When a (10-10) surface slab of SZn (thickness: approx. 10 Å) is calculated with PBEsol+U, the theoretical lowest direct bandgap is 2.675 eV.

When the (11-20) surface of Sn2PbSeTe2 (space group P3m1) (6.6 Å film) is calculated with HSE06@PBE, the theoretical lowest direct bandgap is 0.893 eV.

When Cd$_2$HgSeTe$_2$(11-20) surface (space group P3m1) (6.7 Å thick) is calculated with HSE06, the theoretical lowest direct bandgap is 1.938 eV.

We ran HSE06@PBE on wurtzite OZn (space group P6$_3$mc) and found that its theoretical lowest direct bandgap is 2.581 eV. Experiment gives it a band gap of 3.2 eV (wurtzite).

When a 2D form of IInTe (space group P2$_1$/c) (2 monolayers) is calculated with HSE06@PBE, the theoretical lowest direct bandgap is 2.080 eV.

We ran HSE06@PBE on O$_3$Sn$_2$Zn(100) surface (space group C2/m) (4.4 Å thick) and found that its theoretical lowest direct bandgap is 1.715 eV.

We ran r²SCAN+rVV10 on CoO$_4$SrY (space group I4mm) and found that its theoretical lowest direct bandgap is 1.250 eV.

When AlBr$_4$Cs (space group Pnma) is calculated with PBE, the theoretical lowest direct bandgap is 4.221 eV.

We ran PBE0@PBE on the (110) surface of chalcopyrite AgGaS2 (space group I-42d) (8.2 Å film) and found that its theoretical lowest direct bandgap is 3.693 eV. As measured, bulk AgGaS2 (chalcopyrite, I-42d) has a band gap of 2.63 eV (direct).

When a sheet of Mg2BrCl3 (space group C2/m) (1 layer) is calculated with HSE06, the theoretical lowest direct bandgap is 6.916 eV.

We ran HSE06@PBE on BeCdHgTe$_3$(11-20) surface (space group P3m1) (6.7 Å thick) and found that its theoretical lowest direct bandgap is 1.975 eV.

When the (100) surface of matlockite PbFCl (space group P4/nmm) (4.0 Å film) is calculated with HSE06@PBE, the theoretical lowest direct bandgap is 4.960 eV. Measurements on bulk PbFCl (P4/nmm) find a band gap of 5.2 eV (single crystal, reflection spectroscopy).

When the (11-20) surface of Al3InAsSb3 (space group R3m) (4.3 Å film) is calculated with HSEsol, the theoretical lowest direct bandgap is 1.578 eV.

We ran LAK on a (001) surface slab of AsF$_6$Na (film thickness ~8 Å, plane indexed on the ordered lattice, Br replacing the outermost F atoms) and found that its theoretical lowest direct bandgap is 3.750 eV.

We ran PBEsol on HgSSeZn (space group R3m) and found that its theoretical lowest direct bandgap is 0.178 eV.

When CaClF(11-20) surface (space group P6$_3$/mmc) (7.8 Å thick) is calculated with PBE, the theoretical lowest direct bandgap is 5.295 eV.

We ran vdW-DF-cx on Pb2TeS (space group P4/mmm) (remark: doubtful: the gap is so narrow that the bands may be crossed or inverted) and found that its theoretical lowest direct bandgap is 0.112 eV.

We ran HSE06@PBE on a 2D form of 3R-MoS$_2$ (space group R3m) (2 monolayers) and found that its theoretical lowest direct bandgap is 2.144 eV.

When orthorhombic Bi$_2$Se$_3$(100) surface (space group Pnma) (11.7 Å thick) is calculated with PBE, the theoretical lowest direct bandgap is 1.067 eV. When bulk Bi2Se3 (tetradymite, R-3m) is measured, the band gap is 0.27 eV (298 K).

We ran LDA on a 2D form of I-Cu$_2$S$_4$W (2 monolayers) and found that its theoretical lowest direct bandgap is 1.949 eV.

When Cu$_2$S(001) surface (space group P4$_3$2$_1$2) (13.0 Å thick) is calculated with HSE06, the theoretical lowest direct bandgap is 2.115 eV. When Cu2S (γ (chalcocite), P21/c) is measured, the smallest direct gap is 1.83 eV (film, 300 K, transmission and reflection).

We ran PBE+D3(BJ) on Cl$_4$MgZn (space group C2/m) and found that its theoretical lowest direct bandgap is 4.539 eV.

We ran PBEsol on As$_2$Ga$_2$InP(11-20) surface (space group P3m1) (4.0 Å thick) and found that its theoretical lowest direct bandgap is 1.794 eV.

We ran PBE on A-type O$_3$Y$_2$(11-20) surface (7.3 Å thick) and found that its theoretical lowest direct bandgap is 2.844 eV. When bulk O3Y2 (Ia-3) is measured, the band gap is 5.6 eV (approximate value).

We ran PBE on the (11-20) surface of GaBAs2 (space group P3m1) (9.3 Å film) and found that its theoretical lowest direct bandgap is 0.910 eV.

We ran PBE+D3(BJ) on a 2D form of O$_4$Pb$_3$Sn (space group Pm) (1 monolayer) and found that its theoretical lowest direct bandgap is 2.404 eV.

When SiGe5C6 (space group P31m) is calculated with LDA, the theoretical lowest direct bandgap is 0.719 eV.

We ran HSE06@PBE on O$_6$P$_2$Zn (space group C2/c) and found that its theoretical lowest direct bandgap is 6.570 eV.

We ran LDA on a 2D form of BiS$_3$Sb (space group C2/m) (2 monolayers) and found that its theoretical lowest direct bandgap is 0.412 eV.

When Cu$_2$S$_2$Se$_2$W (space group P2) is calculated with rSCAN, the theoretical lowest direct bandgap is 1.561 eV.

When the (11-20) surface of K2PtC2 (space group P-3m1) (7.6 Å film) is calculated with LDA, the theoretical lowest direct bandgap is 0.441 eV.

When 3C-GaP(110) surface (7.8 Å thick) is calculated with HSE06@PBE, the theoretical lowest direct bandgap is 2.565 eV. As measured, bulk GaP (F-43m) has a smallest direct gap of 2.77 eV (E0 transition).